DFT results

monoclinic ordered Sc0.5Ga0.5N (Cm, monoclinic), in the unit cell of ScAlN2
functional: r2SCAN meta-GGA
⟨dNN⟩: 2.091 angstrom
mean bond length between the Ga site and its 6 nearest neighbours: 2.134 angstrom

tetragonal Ga3Co4Ru (P4/mmm, tetragonal)
functional: GGA-PBEsol
remark: doubtful
magnetization M: 0.13 μB per atom

cubic PbCaK2Cl6 (Fm-3m, cubic)
functional: r2SCAN meta-GGA
ΔHf: -2.05 eV atom⁻¹

NiAu (R-3m)
functional: WC
N(E) within ~0.2 eV of EF: 1.322 states/eV per atom
mean carrier speed at the Fermi energy: 2.861 10⁵ m/s
spin polarization P close to the Fermi level: -67.28 %
highest spin moment of any atom: 0.458 Bohr magnetons

C3H6CrN2O6 (P21/m), -2.25% biaxial strain in the (001) plane
functional: rVV10
remark: doubtful: the cell isn't fully relaxed
calculated Eg (direct): 1.292 eV

tetragonal lithium tetrachlorogallate (LiGaCl4) (I-4, tetragonal), at 2 gigapascals
functional: r2SCAN meta-GGA
calculated Eg (direct): 5.214 eV

BaLa2Ir (R-3m), +0.5% biaxial strain in the (0001) plane
functional: r2SCAN meta-GGA
cell length a: 4.313 angstrom
c-axis lattice parameter: 31.05 angstrom
calculated density: 6.047 g cm⁻³
⟨dNN⟩: 3.243 angstrom
smallest first-neighbour distance of iridium: 2.886 angstrom
maximum first-shell Ir–neighbour separation r_max: 2.886 angstrom

beta-tridymite silicon dioxide
functional: non-SCC DFTB (tight binding)
average volume per atom: 16.2 A^3/atom
expt.: volume = 15.23 Å³/atom (diffraction)

monoclinic InK4BrCl4 (Cm, monoclinic), (001) biaxial strain, ε = +2.4%
functional: GGA-PBEsol
mh* (harmonic average over directions): 1.004 m₀
E_strain: 3.028 meV/atom
mean biaxial stress (tension positive): 0.768 GPa

tetragonal ordered Zr0.75Ti0.25PtPd2 (I4/mmm, tetragonal)
functional: r2SCAN meta-GGA
cell length a: 7.916 angstrom
c-axis lattice parameter: 8.055 angstrom
calculated density: 12.85 g cm⁻³
⟨dNN⟩: 2.777 angstrom

monoclinic Sn4Cu3GeO8 (Pm, monoclinic), at 3 gigapascals
functional: rev-vdW-DF2
calculated density: 6.232 g cm⁻³
⟨dNN⟩: 2.011 angstrom

orthorhombic Hg3PbS2Se2 (Pmm2, orthorhombic), Amm2 ordered phase
functional: DFT-LDA
remark: doubtful: it includes the strain energy of another functional's geometry
ΔHf: -0.27 eV atom⁻¹

orthorhombic Ti5Co6Nb (Cmmm, orthorhombic), at 2 gigapascals
functional: GGA-PBEsol
average volume per atom: 12.8 A^3/atom

triclinic C16H4Cl4N4 (P-1, triclinic), at 1 gigapascals
functional: HSE06+D3
maximum first-shell Cl–neighbour separation r_max: 1.702 angstrom
change in cell volume: -7.502 %

tetragonal In4NP2As (P-4m2, tetragonal), Pmm2 ordering, 57% unlike pairs
functional: HSE06 hybrid DFT
remark: doubtful: it includes the strain energy of another functional's geometry
relative energy vs. the Pmm2 ordering with 29% heteroatomic pairs: -4.331 meV/atom

rhombohedral CoMn3Nb2 (R-3m, rhombohedral)
functional: r2SCAN meta-GGA
reflectivity R(λ = 589 nm): 61.96 %
optical constant n at 589 nm: 3.595
extinction coefficient κ (λ = 589 nm): 4.085
optical constant n at 193 nm: 1.132
extinction coefficient κ (λ = 193 nm): 2.749

monoclinic calcium pyroniobate
functional: r²SCAN+D3(BJ)-ATM
average volume per atom: 12.6 A^3/atom
expt.: volume = 12.75 Å³/atom (diffraction)

trigonal Mo5WN3 (P3m1, trigonal), (0001) biaxial strain, ε = +3%
functional: PET-MAD-S 1.6 (machine-learned potential)
E_strain: 27.95 meV/atom
mean biaxial stress (tension positive): 12.38 GPa

GeSb (Pmna), on the lattice of SnSb
functional: GGA-PBEsol
remark: doubtful
N(E) within ~0.4 eV of EF: 0.531 states/eV per atom

tetragonal Ni2PtFe2Mn (P4mm, tetragonal)
functional: MACE-MPA-0 (machine-learned potential)
average volume per atom: 12.7 A^3/atom

hexagonal SnAg (P63/mmc, hexagonal)
functional: r2SCAN meta-GGA
average volume per atom: 23.1 A^3/atom

CoPd4Ni2Au (P4mm)
functional: GGA-PBEsol
N(E) within ~0.2 eV of EF: 1.236 states/eV per atom
spin polarization P close to the Fermi level: -70.39 %
highest spin moment of any atom: 2.020 Bohr magnetons

trigonal BeCd3SeTe3 (P3m1, trigonal)
functional: evGW0@r²SCAN
calculated Eg: 1.72 eV

monoclinic Si4AsN3O2 (Cc, monoclinic), P1 ordering, 31% unlike pairs
functional: GGA-PBEsol
mean high-frequency relative permittivity: 4.670
static refractive index n(0) averaged over directions: 2.161

tetragonal Al4GaN2P3 (I-4m2, tetragonal)
functional: HSE06 hybrid DFT
calculated Eg: 0.63 eV

monoclinic W3TaS5Se3 (Cm, monoclinic), (100) biaxial strain, ε = -1%
functional: rev-vdW-DF2
N(E) within ~0.4 eV of EF: 0.301 states/eV per atom
E_strain: 3.177 meV/atom
mean biaxial stress (tension positive): -2.602 GPa

tetragonal BiIn3Te4 (I4/mmm, tetragonal)
functional: HSE06 hybrid DFT
calculated Eg: 0.00 eV

orthorhombic ZnNiCoZr (F222, orthorhombic), (110) biaxial strain, ε = +1.5%
functional: r2SCAN meta-GGA
cell length a: 5.848 angstrom
unit-cell parameter b: 5.684 angstrom
c-axis lattice parameter: 6.660 angstrom
calculated density: 8.227 g cm⁻³
⟨dNN⟩: 2.632 angstrom
smallest first-neighbour distance of cobalt: 2.632 angstrom

V15Fe (Cmmm), at 16 GPa
functional: GGA-PBEsol
average volume per atom: 11.9 A^3/atom

triclinic TeSe (P1, triclinic)
functional: rev-vdW-DF2
remark: doubtful: it relaxed to a cell whose proportions differ from the given one's by over 8%
calculated Eg: 0.18 eV
expt.: Se0.5Te0.5 (alloy, P3121): optical gap = 0.75 eV (approximate, nominal composition, optical absorption)

tetragonal SnIrZrLi (P4/nmm, tetragonal)
functional: GGA-PBEsol
calculated Eg: 0.00 eV

cubic AlIrTcTa (F-43m, cubic)
functional: HSE06 hybrid DFT
remark: doubtful
calculated Eg: 0.35 eV